Simulation summary

With HSE03, we obtain for PbGe₂F₆ (C2/m, No. 12) a calculated smallest direct gap of 4.393 eV. Calculations on Cu₂ZnCdGa₂S₆ (P1, No. 1) (biaxially strained by +2.4% in the (001) plane) with GW (G0W0 from PBE) yield a calculated smallest direct gap of 0.874 eV. With HSE06, we obtain for Ba₂MgF₆ (I4/mmm, No. 139) (strained +1.5% in shear between [001] and [100]) a calculated smallest direct gap of 9.118 eV, an energy relative to the unstrained cell of 0.370 meV/atom and a shear stress of 0.511 GPa. With PBEsol, we obtain for Ag₂AlGaS₂Te₂ (C2, No. 5) a calculated smallest direct gap of 0.796 eV. Calculations on Ca₂CdZnSe₄ (I4̄2m, No. 121) with vdW-DF2 yield a calculated smallest direct gap of 1.313 eV. Calculations on Ca4SbAsBr2 (I-4m2) with HSE06 yield a calculated smallest direct gap of 2.126 eV. Calculations on Pb2CdZnSe4 (Pm) with HSE06 yield a calculated smallest direct gap of 2.390 eV and a hole mass (harmonic mean over directions) of 0.597 m_e. With LC-ωPBE, we obtain for AgC₄N₃ (Ima2, No. 46) a calculated smallest direct gap of 10.07 eV. Calculations on α-SnO (strained +2.4% in shear between [001] and [110]) with HLE17 yield a calculated smallest direct gap of 2.674 eV. In experiments on unstrained SnO (P4/nmm), the smallest direct gap is 2.27 eV. With rMGGAC, we obtain for B₂SbAs (P4̄m2, No. 115) a calculated smallest direct gap of 0.912 eV. Calculations on Li₃VO₄ (P2/c, No. 13) (in the Li₃NbO₄ lattice) with mBJ yield a calculated smallest direct gap of 3.253 eV. Experiment gives unstrained Li3VO4 (Pmn21) an optical gap of 3.87 eV (single crystal, UV-visible transmission edge). With PBEsol, we obtain for KAlO2 (Pbca) (-1.6% biaxial strain in the (001) plane) a calculated smallest direct gap of 4.243 eV. With HSE06, we obtain for Mg₃Pb₄S₃Se₄ (R3m, No. 160) a calculated smallest direct gap of 1.386 eV. With PBEsol, we obtain for Ga4AlAsP4 (Imm2) (+4.5% shear strain between [100] and [010]) a calculated smallest direct gap of 1.221 eV. With HSE06, we obtain for Al₂OTe₂ (Imm2, No. 44) a calculated smallest direct gap of 3.308 eV, a shear modulus (Hill average) of 15.75 GPa, a Young's modulus (Hill average) of 37.62 GPa, a Poisson's ratio (Hill average) of 0.194, a longitudinal speed of sound in a polycrystal of 3.341 km/s and a transverse speed of sound in a polycrystal of 2.059 km/s. Calculations on C4H9N7 (P21/m) (at 2 GPa) with HSE06+D3(BJ) yield a calculated smallest direct gap of 6.412 eV and a hole mass (harmonic mean over directions) of 4.461 m_e.